Calculated properties

## CuAg (space group P6/mmm)
PET-OMat-S (machine-learned potential) results
formation energy: 0.22 eV atom⁻¹

## SnSi4 (space group Imma)
PET-OMAD-S (machine-learned potential) results
V/N: 22.5 Å³/atom

## LiNi2Au9 (space group P-3m1), on the lattice of LiPd2Au9
DFT (PBEsol) results
remark: doubtful: the average over energy may be far from the value at the Fermi level itself, and can even change the other way
density of states within about 0.4 eV of the Fermi energy: 0.682 states/eV per atom

## SbB3N4 (space group P-4m2)
DFT-LDA results
density of states within about 0.2 eV of the Fermi energy: 0.177 states/eV per atom

## Cd3SbBrCl2 (space group Pm)
DD-PBE0 results
calculated band gap: 1.74 eV

## kesterite Cu2ZnSnSe4 (space group I-4), at 1.5 GPa
evGW0@r²SCAN results
calculated band gap: 0.29 eV
lab value: Cu2ZnSnSe4 (kesterite, I-4) at ambient pressure: band gap 1.05 eV (300 K, direct)

## NiAg3 (space group Pm-3m)
RPA@PBEsol results
remark: doubtful: it includes the strain energy of another functional's geometry
formation energy: 0.19 eV atom⁻¹

## Pb5SnTe6 (space group C2/m), +1.5% biaxial strain in the (100) plane
N12 results
V/N: 34.2 Å³/atom

## Mg2LaTaSe6 (space group R-3)
DFT (PBEsol) results
remark: doubtful
conduction-band effective mass: 0.41 mₑ

## Ag2ZnSnS4 (space group I-4)
HISS results
calculated band gap: 2.30 eV

## Ca2ScNbO6 (space group Fm-3m)
BEEF-vdW results
calculated band gap: 2.82 eV

## ScNi2Si (space group P6_3/mmc)
DFT (PBEsol) results
bulk modulus B_0: 152 GPa

## KNaZnS2 (space group C2/c)
optPBE-vdW results
conduction-band effective mass: 0.28 mₑ

## La5SbP4 (space group Immm)
DFT (PBEsol) results
density of states within about 0.2 eV of the Fermi energy: 0.159 states/eV per atom
Voigt–Reuss–Hill shear modulus: 41.60 GPa
Young's modulus (Voigt–Reuss–Hill average): 104.7 GPa
ν (Hill average): 0.258
longitudinal acoustic velocity (polycrystalline average): 4.785 km/s
transverse wave speed c_T in a polycrystalline solid: 2.733 km/s

## LiSr2NSe (space group P4/mmm)
DFT (PBEsol) results
elastic constant C44: 30.95 GPa
median energy of optical excitations: 3.754 eV
ν (Hill average): 0.207
longitudinal acoustic velocity (polycrystalline average): 5.005 km/s
transverse wave speed c_T in a polycrystalline solid: 3.044 km/s
Debye temperature derived from elastic moduli: 361.7 K

## Mo2O2BrCl7 (space group P1)
DFT-LDA results
calculated band gap: 1.02 eV

## SrTa2O6 (space group P4/mmm)
DFT (PBEsol) results
V/N: 13.6 Å³/atom
lab value: SrTa2O6 (Pnma): volume 13.12 Å³/atom (diffraction)

## TaWNb2P4 (space group Fmm2), on the lattice of TaWMo2P4
HSE06 hybrid DFT results
calculated band gap: 0.00 eV

## BaO3 (space group Aea2)
HSE06 hybrid DFT results
lowest optical phonon frequency at Γ (imaginary shown as negative): 55.21 1/cm

## CaBi2HfO6 (space group R3)
MS-B86bl results
formation energy: -2.12 eV atom⁻¹

## SrY3Zn2 (space group P4/mmm), on the lattice of SrCa3Zn2
DFT (PBEsol) results
300 K lattice-scattering resistivity in the basal plane: 96.97 μΩ-cm
e-ph resistivity at 300 K (I ∥ c): 337.2 μΩ-cm
λ_ep: 0.773
mean free path of electrons at 300 K: 1.562 nm

## Ba4CaSe5 (space group R-3m), +2.25% shear strain between [0001] and [1-100]
DFT (PBEsol) results
remark: without LO-TO splitting
top zone-centre optical mode: 214 1/cm

## MgCdZn2O4 (space group Pmm2)
SCAN results
calculated band gap: 1.15 eV

## NaBVO4 (space group I-4)
OFR2 results
remark: doubtful: it includes the strain energy of another functional's geometry
formation energy: -2.31 eV atom⁻¹

## SrSb2SnO6 (space group R3)
r2SCAN meta-GGA results
remark: doubtful
static dielectric constant κ: 7.1

## RbCl2F (space group P4/mmm)
HSE06 hybrid DFT results
calculated band gap: 4.16 eV

## Li5GaO4 (space group P2/m)
MS-PBEl results
formation energy: -1.83 eV atom⁻¹

## SnGeSi2O8 (space group Cmmm)
DFT (PBEsol) results
formation energy: -2.21 eV atom⁻¹

## Sc2NiZn (space group Fm-3m)
PET-OMat-S (machine-learned potential) results
formation energy: -0.41 eV atom⁻¹

## KLi4NBr2 (space group R-3m)
DFT (PBEsol) results
remark: without LO-TO splitting
top zone-centre optical mode: 675 1/cm

## BaSrTe2 (space group R-3m), +3% uniaxial strain along [11-20], other dimensions held
r2SCAN meta-GGA results
mean nearest-neighbour (NN) spacing: 3.413 angstrom
shortest Ba–X distance (X in the first shell): 3.505 angstrom
distance from Ba to its farthest first-shell neighbor: 3.550 angstrom

## Re3S5Se (space group P3m1)
rVV10 results
lowest optical phonon frequency at Γ (imaginary shown as negative): 20.45 1/cm